DFT results

According to PBEsol, Pd3RhCo6 (Amm2, No. 38) has a mean distance from Pd to its 12 nearest neighbours of 2.665 Å.
According to LDA, CoAg3C6As6 (P-31m) (remark: doubtful: it relaxed to a cell whose proportions differ from the given one's by over 8%) has an electron effective mass of 0.89 electron masses.
At the r2SCAN level, rocksalt NbC (Fm-3m, No. 225) shows a volume of 11.3 Å³ per atom. When NbC (Fm-3m) is measured, the volume is 11.16 Å³/atom (diffraction).
At the PBEsol+SOC level, VMoO2 (R-3m, No. 166) shows a density of states within about 0.2 eV of the Fermi level of 0.640 states/eV per atom.